Simulation summary

| crystal | symmetry | system | theory | remark | result | expt. |
|---|---|---|---|---|---|---|
| Ag2CuFeO4(110) surface | P2/m | - | r2SCAN+U | - | work function 5.73 eV | - |
| AsCdP | Pna21 | - | r2SCAN | - | volume 25.3 Å³ per atom | - |
| defect chalcopyrite Ga2HgTe4 | - | - | r2SCAN+rVV10 | - | energy of formation -0.35 eV per atom | - |
| Se3Sn(110) surface | Cmcm | - | r2SCAN+rVV10 | perhaps lowered by a distortion | surface energy 0.15 J/m² | - |
| FeGa2Zr6(10-10) surface | P-62m | - | r2SCAN | - | surface energy 1.73 J/m² | - |
| As32Cd7Ge8HfIn16 | I-42m | - | r2SCAN+rVV10 | - | volume 26.6 Å³ per atom | - |
| BiAlTeO6 | P312 | - | r2SCAN | - | shear modulus 77 GPa; Young's modulus 199 GPa | - |
| BiHfNi | Pmma | - | r2SCAN+rVV10 | - | mean energy of a set of vacancies 1.91 eV | - |
| CoFeSiTi | F-43m | - | r2SCAN | - | energy of formation -0.57 eV per atom | - |
| Ga3Mg3N5 | P-1 | - | r2SCAN | - | energy of formation -0.59 eV per atom | - |
| HfN5Ti5 | C2/m | As as a dilute alloying solute | r2SCAN | - | heat of solution of As 1.99 eV; heat of solution of As at saturation 3.94 eV; change of volume by one atom of As 13.5 Å³ | - |
| Bi2In2K | P-6m2 | - | r2SCAN+rVV10 | - | energy of formation -0.20 eV per atom | - |
| Cd2Mn3O8 | C2/m | - | r2SCAN+U | the magnetic order is undecided | largest atomic moment 2.67 μB; magnetisation 0.72 T; lead of parallel spins over the best other order 0.0 meV per magnetic atom | - |
| InLiMgSe3 | Cm | - | r2SCAN+rVV10 | - | binding energy of a hydrogen-like donor 58.8 meV; orbital radius of a hydrogen-like donor 15.9 Å; static permittivity that screens a point charge 7.8 | - |
| RbTlSe3 | Cmc21 | - | r2SCANh | - | net moment 0.00 μB per atom | - |
| Pb5Zr3Ti2O15 | Cm | N on O's site | r2SCAN, against HSE06's band edges | - | defect's classical barrier to capture 0.76 eV; peak energy of the acceptor's emission 1.77 eV | - |
| Ga4La3(11-20) surface | R-3 | - | r2SCAN | - | work function 3.07 eV | - |
| LiTbS2 | R-3m | - | r2SCAN | - | electrons' distance to the next band at their edge 3.58 eV; holes' least distance to the next band, among the states near their edge 0.12 eV; hole mass in the lightest direction 0.41 mₑ; hole mass in the heaviest direction 2.25 mₑ; distance from the holes' edge to the other spin's 0.00 eV; holes' distance to the next band at their edge 0.20 eV | - |
| RbLuZnS3 | Cmcm | - | r2SCAN+rVV10 | - | binding energy of a hydrogen-like donor 142.77 meV; orbital radius of a hydrogen-like donor 5.5 Å; static permittivity that screens a point charge 9.7 | - |
| Co3NiS5Sb3 | R3 | - | r2SCAN | - | volume 16.4 Å³ per atom | - |
| GeNi4O8Ti | F-43m | - | r2SCAN | - | largest atomic moment 1.63 μB; magnetisation 0.00 T; lead of parallel spins over the best other order -4 meV per magnetic atom | - |
| Cu3Se2 | P-421m | - | r2SCAN+rVV10 | with most of the surface rearranged | elongation of the equilibrium shape 1; flatness of the equilibrium shape 1.095; share of the equilibrium shape on its main form of face 49 %; mean surface energy of the equilibrium shape 0.63 J/m²; formation energy of a 5 nm particle -0.098 eV per atom; sphericity of the equilibrium shape 0.96 | - |
| CdLi2Sn | Fm-3m | - | r2SCAN+rVV10 | - | energy of formation -0.33 eV per atom | - |
| rock-salt VC | Fm-3m | - | r2SCAN | - | density 5.87 g/cm³; cohesive energy 6.67 eV/atom; states at Fermi level 0.536 per eV per atom | density 5.77 g/cm³ (face-centred cubic), cohesive energy 7.315 eV per atom (NaCl type) |
| AsTeTh | P4/nmm | - | HSE06 with spin-orbit coupling | - | calculated band gap 0.00 eV | - |
| CrHf5Sb2(110) surface | I4/mcm | - | r2SCAN | - | work function 3.99 eV | - |
| BaSi2O5 | Pnma | - | r2SCAN | - | volume 15.1 Å³ per atom | volume 15.05 Å³/atom (diffraction) |
| AsTe2Ti2 | R-3m | - | r2SCAN+D4 | - | density 6.08 g/cm³; energy above competing phases -4 meV/atom; states at Fermi level 0.45 per eV per atom | - |
| AgHf14O32Zr | P1 | - | PBE0 | - | density 9.58 g/cm³; energy above competing phases 69 meV/atom | - |
| CuSb3Ti5(11-22) surface | P63/mcm | - | r2SCAN+rVV10 | - | surface energy 1.70 J/m² | - |
| AgCd2GaTe4 | I-42m | neutral Ag vacancy | r2SCAN+rVV10 | - | change of the net moment by a vacancy 0.00 μB | - |
| AsCr | P63/mmc | - | r2SCAN+rVV10 | - | volume 16.5 Å³ per atom | AsCr (Pnma): volume 15.57 Å³/atom (diffraction) |